Simulation summary

Ag3PS4 (space group No. 121), (001) biaxial strain, ε = -3%
functional: evGW@r2SCAN
calculated energy gap: 2.40 eV
observed: unstrained Ag3PS4 (Pmn21): band gap = 2.43 eV (powder, diffuse reflectance)

La2ScSn2 (space group No. 71)
functional: DFT (PBEsol)
wavenumber of the lowest-lying optical phonon at the Brillouin zone centre (negative if imaginary): 65.93 cm^-1

TiSnPtS6 (space group No. 156)
functional: SCAN
remark: doubtful: it includes the strain energy of another functional's geometry
enthalpy of formation: -0.83 eV atom⁻¹

VPO5 (space group No. 135), ε_[001] = +1%, uniaxial
functional: DD-r2SCANH
calculated energy gap: 4.54 eV

Mn2Ir4GaAl (space group P4/mmm)
functional: DFT (PBEsol)
wavenumber of the lowest-lying optical phonon at the Brillouin zone centre (negative if imaginary): 83.83 cm^-1

C6F6 (space group No. 14)
functional: r2SCAN+D3(BJ)
bulk modulus B: 10 GPa

PdTaF6 (space group Fm-3m), at 2 GPa
functional: r2SCAN meta-GGA
calculated energy gap: 0.00 eV

MnFeCo2Ni4 (space group Pmm2), -1.5% biaxial strain in the (001) plane
functional: MEAM (force field)
E_strained − E_unstrained: 4.280 meV/atom
average in-plane normal stress (+ tensile, − compressive): -4.152 GPa

CrFe2Pt (space group No. 119)
functional: DFT (PBEsol)
remark: doubtful
orbital contribution to the magnetic moment of the most magnetic element: 0.067 Bohr magnetons
VRH shear modulus G: 120.0 GPa
E_Hill: 299.0 GPa
elastic constant C11: 296.7 GPa
elastic constant C12: 157.2 GPa
elastic constant C13: 136.1 GPa

NaSbO3 (space group No. 63), ε_[010] = -1%, uniaxial
functional: r2SCAN meta-GGA
calculated lowest direct bandgap: 1.672 eV
observed: unstrained NaSbO3 (ilmenite, R-3): band gap = 3.6 eV

K2ZrTaN6 (space group No. 225)
functional: HSE06 hybrid DFT
enthalpy of formation: 0.58 eV atom⁻¹

LuMn2Al5 (space group No. 139)
functional: PET-OMat-S (machine-learned potential)
enthalpy of formation: -0.32 eV atom⁻¹

Hf3TiO8 (space group Pmmm), at 1.5 GPa
functional: r2SCAN meta-GGA
calculated energy gap: 2.05 eV

MnNi2InN (space group P4/mmm)
functional: MACE-MPA-0 (machine-learned potential)
elastic constant C44: 63.36 GPa
Hill-averaged Poisson ratio: 0.313
longitudinal wave velocity of the polycrystalline aggregate: 5.331 km s⁻¹
polycrystalline shear wave velocity: 2.783 km s⁻¹
elastic Debye temperature θD: 402.6 K

ordered TlGaSe1.5S0.5 (space group No. 42)
functional: PET-MAD-S 1.6 (machine-learned potential)
enthalpy of formation: -0.71 eV atom⁻¹

C4H8N10O8 (space group No. 2), +3% equibiaxial strain in (001), other strain components zero
functional: rVV10
remark: doubtful
harmonic mean of the directional hole effective masses: 6.309 m_0

ordered Ba0.5Sr0.5TiSn2O6 (space group No. 107)
functional: M06-2X
calculated lowest direct bandgap: 6.530 eV

SrFeBi2O6 (space group No. 146), ε_[0001] = +2%, uniaxial
functional: PET-OMat-S (machine-learned potential)
volume per atom: 15.3 Å³ per atom

BaIr2Ga5 (space group No. 71)
functional: r2SCAN meta-GGA
volume per atom: 20.5 Å³ per atom

ScAgZrSe4 (space group No. 74)
functional: HSE06 hybrid DFT
calculated energy gap: 0.97 eV

Zr3NbMg2C2 (space group No. 187)
functional: HSE06 hybrid DFT
electronic density of states near the Fermi level (within about 0.4 eV): 0.486 states/eV per atom

ZrFe2B4 (space group No. 71)
functional: BEEF-vdW
total magnetic moment per atom: 0.34 μB per atom

Co8Ru (space group No. 139)
functional: r2SCAN+rVV10
volume per atom: 11.2 Å³ per atom

VRuCoIn (space group No. 99)
functional: r2SCAN+SOC
total magnetic moment per atom: 0.30 μB per atom